First-principles data

Crystal; Space group; System; Functional; Remark; Result; expt.
BiY₄As₂Se; P2/m; neutral selenium antisite on the arsenic site (site 2 of 2), 32-atom supercell, referenced to the pure elements; PET-OMat-S (machine-learned potential); -; E_form -0.40 eV; -
alpha-Ga₂O₃(11-20) slab; R-3c; 7.5 Å thick film; DFT-LDA; doubtful: it includes the strain energy of another functional's geometry; γ_surf 1.76 J/m2; -
ScBiO3; P21/c; (001) surface, 3.8 Å film; MACE-MPA-0 (machine-learned potential); -; γ_surf 0.36 J/m2; -
MgBaPF; P4/nmm; neutral phosphorus vacancy, calculated in a cell of 64 atoms; MS0; doubtful: the moment doesn't fit the electron count, so bands are partly filled on this k-mesh; "total magnetic moment per cell 0.749 Bohr magnetons; maximum spin magnetic moment on a single atom 0.013 Bohr magnetons"; -
Sc₆Mg₂C; Fm-3m; neutral scandium vacancy, calculated in a cell of 36 atoms; HSEsol; -; electronic density of states near the Fermi level (within about 0.4 eV) 0.686 states/eV per atom; -
NbRhAs2; Pnma; -; DFT (PBEsol); -; lowest optical-branch frequency at the BZ center (negative for an imaginary mode) 70.01 cm⁻¹; -
ZnNiBe₆(11-20) slab; R-3m; 9.2 Å thick film; r2SCAN meta-GGA; -; "average nearest-neighbor distance 2.195 Å; extent of the slab's atomic coordinates along the surface normal 8.257 Å; shortest interatomic contact 2.153 Å"; -
CoSe; R-3m; -; rVV10; -; V/N 19.0 Å3/atom; CoSe (P63/mmc): volume = 15.12 Å³/atom (diffraction)
Li₄TeSeO₈; P222₁; -; DFT (PBEsol); -; "mass density 4.159 g/cm^3; average nearest-neighbor distance 1.866 Å; unit-cell parameter a 5.954 Å; length of lattice vector b 5.983 Å; lattice parameter c 8.122 Å; mean Te–neighbor distance (6 nearest neighbors) 1.958 Å"; -
ZnAu₃(11-20) slab; P-6m2; 5.8 Å thick film; r2SCAN meta-GGA; doubtful; electronic density of states near the Fermi level (within about 0.2 eV) 0.402 states/eV per atom; -
Os₂TaMg; P4/mmm; -; DFT (PBEsol); -; "electronic density of states near the Fermi level (within about 0.4 eV) 0.628 states/eV per atom; GH 104.7 GPa; Young's modulus (Voigt–Reuss–Hill average) 269.2 GPa; stiffness matrix element C11 369.1 GPa; stiffness matrix element C12 170.9 GPa; stiffness matrix element C13 142.0 GPa"; -
VTiZrN₃; P3m1; hafnium incorporated on the zirconium sublattice, 1 of 4 replaced; rSCAN; doubtful: it includes the strain energy of another functional's geometry; substitution energy E_sub -0.23 eV; -
ZnBeTe₂(010) slab; Pmc2₁; 21.4 Å thick film; HSE03; -; conduction band minimum below the vacuum level 3.03 eV; -
BaSe₃; Pc; neutral barium vacancy, calculated in a cell of 32 atoms; DFT (PBEsol); -; "calculated largest energy gap near the Fermi level 0.655 eV; calculated E_gap (HOMO-LUMO) 0.000 eV"; undoped BaSe3 (P-421m): band gap = 1.6 eV (powder, optical absorption edge)
TiTaMo4; Cmmm; (010) surface, 9.5 Å film; EV93; -; electronic density of states near the Fermi level (within about 0.2 eV) 1.735 states/eV per atom; -
ordered Bi₂SSe₀.₅Te₁.₅; Imm2; -; r2SCAN meta-GGA; -; calculated energy gap 0.00 eV; -
Ni₅Co₆Fe(001) slab; Immm; 5.2 Å thick film; r2SCAN meta-GGA; -; γ_surf 2.47 J/m2; -
ThTlAuSeS2; Cmcm; -; DFT (PBEsol); -; mean S–neighbor distance (3 nearest neighbors) 2.676 Å; -
B2PSb; R3m; neutral F interstitial, 32-atom cell; EV93; doubtful: the moment doesn't fit the electron count, so bands are partly filled on this k-mesh; "total magnetic moment per cell 0.777 Bohr magnetons; maximum spin magnetic moment on a single atom 0.125 Bohr magnetons"; -
KGeF₂Cl; P2₁/m; neutral fluorine vacancy, calculated in a cell of 40 atoms; r2SCAN meta-GGA; -; "total magnetic moment per cell 1 Bohr magnetons; maximum spin magnetic moment on a single atom 0.119 Bohr magnetons"; -
PtIr₆Fe; P4/mmm; silver incorporated on the iridium sublattice (next to 2 Fe, 8 Ir and 2 Pt), 1 of 24 replaced; r²SCAN+rVV10; doubtful: it includes the strain energy of another functional's geometry; substitution energy E_sub 0.95 eV; -
α-Bi₂Te₃; -; sodium incorporated on the bismuth sublattice, 1 of 14 replaced; r²SCAN+rVV10+SOC; doubtful: it includes the strain energy of another functional's geometry; substitution energy E_sub -0.35 eV; -
Y₆Sb₅Se; C2/m; -; DFT (PBEsol); -; lowest optical-branch frequency at the BZ center (negative for an imaginary mode) 66.51 cm⁻¹; -
ordered Sc₀.₅In₀.₂₅Ga₀.₂₅N; Pmmm; -; HSE06 hybrid DFT; -; "calculated largest energy gap near the Fermi level 1.409 eV; calculated E_gap (HOMO-LUMO) 1.409 eV"; -